Calculated properties

In experiments on SrCuSeF (P4/nmm), the volume is 18.25 Å³/atom (diffraction). With HSE06, we obtain for SrCuSeF in P4/nmm a volume per atom of 18.5 Å^3/atom.

With r2SCAN, we obtain for TiIrO4 in Pmmm, #47 a volume per atom of 10.6 Å^3/atom.

Calculations on Sr2CaNSb in Imma, #74 with PBEsol yield a volume per atom of 25.6 Å^3/atom.

When CO2 (Pa-3) at ambient pressure is measured, the volume is 14.82 Å³/atom (150 K, diffraction). With rev-vdW-DF2, we obtain for CO2 in Pnma, #62 (at 4 GPa) a volume per atom of 11.6 Å^3/atom.